hexagonal WC (P-6m2, hexagonal)
functional: revPBE+D3
bulk modulus: 408 GPa
experimental value: bulk modulus = 397 GPa (powder, synchrotron XRD in a diamond anvil cell)

orthorhombic ZnAs
functional: BEEF-vdW
energy of formation: -0.13 eV/atom

zinc-blende ZnS (F-43m), on the r2SCAN+D4 structure
functional: r2SCAN
remark: of the electrons alone, at long wavelengths
refractive index: 2.33
birefringence: 0.000
experimental value: refractive index = 2.26 (zincblende, at 3000 nm); ZnS (wurtzite, P63mc): size of the birefringence = 0.02

Rb2CuCl4 (Cmce)
functional: rVV10
bulk modulus: 21 GPa

Bi2MnTe4 (R-3m)
functional: revTPSS
remark: in its own antiferromagnetic order
net moment: 0.00 μB/atom

CuSiO3·H2O dioptase
functional: PBE0
energy of formation: -1.68 eV/atom
experimental value: formation enthalpy = -324.8 kcal/mol for CuSiO3(H2O) (dioptase)

Hg3Tl2Te4 (C2/c, monoclinic), at the r2SCAN+rVV10 geometry
functional: evGW0
computed least direct gap: 1.49 eV
experimental value: optical gap = 0.9 eV (at an unstated temperature)

zircon-type TmPO4
functional: r2SCAN
elastic constant C44: 87.4 GPa
elastic constant C66: 23.1 GPa
experimental value: C44 = 67 GPa (zircon, earlier measurement), C66 = 16 GPa (zircon, earlier measurement)

1T-SnSe2 (P-3m1, trigonal)
functional: r2SCANh
volume: 27.7 Å³/atom
experimental value: volume = 25.64 Å³/atom (diffraction)

Mn2Ta Laves phase
functional: revTPSS
energy of formation: -0.25 eV/atom
experimental value: formation enthalpy = -43.51 kJ/mol (C14 Laves, MgZn2-type, high-temperature direct synthesis calorimetry)

yttrium gallium garnet (Ga5Y3O12)
functional: HSEsol
bulk modulus: 186 GPa
experimental value: bulk modulus = 175 GPa (garnet, single crystal, from measured elastic constants, Brillouin scattering)

2H-SnS2 (P-3m1, trigonal)
functional: PBEsol
remark: the highest of several in any direction
LO phonon at Γ: 351 cm⁻¹